First-principles data

Compound	Space group	System	Functional	Remark	V/N [Å³/atom]	expt.
AgAlSe2O8	C2/m	pressure: 4 GPa	DFT-r2SCAN	-	12.0	-
BaSr2Mg3O6	C2	-	r2SCAN+rVV10	-	15.7	-
Na4C4P3N	Fmm2	atomic ordering with C2 symmetry	DFT-HSE06	-	23.5	-
Ir5Ni	Amm2	pressure: 4 GPa	DFT-PBEsol	-	13.5	-
Mg2NiLi	Fm-3m	-	DFT-r2SCAN	-	15.7	-
VCrMnGe	F-43m	-	PET-OMat-S (machine-learned potential)	-	12.5	-
Hf3NbO8	P-4m2	(001) in-plane biaxial strain of -1.5%	rev-vdW-DF2	-	10.6	-
Al2OTe2	Imm2	-	PET-MAD-S 1.6+D3(BJ) (machine-learned potential)	doubtful: it relaxed to a cell whose proportions differ from the given one's by over 8%	26.7	-
hexagonal chromium disilicide	-	-	PET-OMat-S (machine-learned potential)	-	11.9	volume = 12.02 Å³/atom (diffraction)
MnMoF6	P6_3/mmc	-	DFT-r2SCAN	-	13.6	-
antimony sesquioxide	P6_3mc	pressure: 12 GPa	DFT-PBEsol	-	12.4	Sb2O3 (Fd-3m) at ambient pressure: volume = 17.34 Å³/atom (diffraction)
In2Au4SbAs	I4/mmm	-	AM05	-	21.7	-